DFT results

According to SevenNet-l3i5 (machine-learned potential), CoNiAu2Sn4 (No. 12) ((001) plane strained biaxially by -4.5%, remaining dimensions unchanged) has an E_strained − E_unstrained of 58.02 meV per atom and a mean in-plane stress σ∥ (positive = tensile) of -11.54 GPa. According to GGA-PBE, InGa3Al2N6 (No. 156) (-2.25% biaxial strain parallel to (0001)) has a calculated minimum direct energy gap of 0.955 eV. According to GGA-PBEsol, BaAl2HfO6 (R3) (remark: doubtful: it includes the strain energy of another functional's geometry) has a formation enthalpy of -3.1 eV per atom. At the GGA-PBE level, Ti4C3N (Pm-3m) shows an incompressibility of 258 GPa. At the r2SCAN+D3(BJ) level, CdPSe3 (No. 148) (+2% biaxial strain parallel to (0001)) shows a lattice parameter a of 6.648 angstrom, a cell parameter along the c axis of 19.88 angstrom, a crystallographic density Dx of 4.980 g/cm3, an average nearest-neighbor distance ⟨dNN⟩ of 2.328 angstrom, a minimum first-shell distance around Cd of 2.847 angstrom and a longest Cd bond length in the first coordination shell of 2.888 angstrom. Experiment gives unstrained CdPSe3 (rhombohedral, R-3) a density of 5.2 g/cm³ (calculated from X-ray cell). Experiment gives unstrained CdPSe3 (R-3) a = 6.51 Å. According to PBE+U, CoGeVO4 (No. 62) has a formation enthalpy of -1.9 eV per atom. According to HSE, ordered Hg0.5Zn0.5Se0.5Te0.5 (No. 160) (-1% biaxial strain parallel to (10-10)) has a calculated minimum direct energy gap of 0.581 eV. At the GGA-PBE level, Pr2Pt3Ni6 (No. 167) shows a V/N of 16 A^3/atom. At the SCAN level, Ti2CN (No. 59) (-0.8% strain applied along the [010] axis) shows a DOS near EF (about ±0.2 eV) of 0.268 states/eV per atom. According to GGA-PBE, ordered CuTa0.5Nb0.5O3 (No. 146) (at a pressure of 6 GPa) has a V/N of 11 A^3/atom. At the r²SCAN level, TaMoN2 (P-3m1) shows a DOS near EF (about ±0.2 eV) of 0.400 states/eV per atom and a Fermi velocity averaged over the Fermi surface of 6.117 10⁵ m/s. According to LAK, L10 MnPd (No. 123) (+1.8% [100]/[001] shear strain) (remark: doubtful: the run may have ended in a false, metastable or unconverged electronic or spin state) has a DOS near EF (about ±0.4 eV) of 0.323 states/eV per atom.